Computed values

Ga₈O₁₉Ra₈ (C2/m) by DFT (r2SCAN) -> formation energy per atom -2.29 eV per atom
Sr3AlAs3 (Cmce) by r²SCAN+rVV10 -> volume 28.4 Å³/atom; vs measured: volume = 28.48 Å³/atom (200 K, diffraction)
Co2Ge (Pnma) by r²SCAN, for the best-conducting or the mean polarisation (remark: above a zero of ε1 at 1.20 eV that is too damped to count) -> energy of the lowest-lying plasmon mode for the most conducting or the mean polarization 21.63 eV
Ag₂SSe₂Sn (Cmc2₁) by HSE06+D3 -> formation energy per atom -0.27 eV per atom
AlC₂Nb₄ (Cmcm) by DFT (r2SCAN) -> volume 14.0 Å³/atom
CuPt₂ (Pnma) by DFT (r2SCAN) -> B_0 234 GPa
AgFSrTe (P4/nmm) by DFT (r2SCAN) -> net magnetization 0.00 Bohr magnetons per atom
AlO₃V (R3̄) by r²SCAN+U (remark: without LO-TO splitting) -> ω_max(Γ) 739 cm⁻¹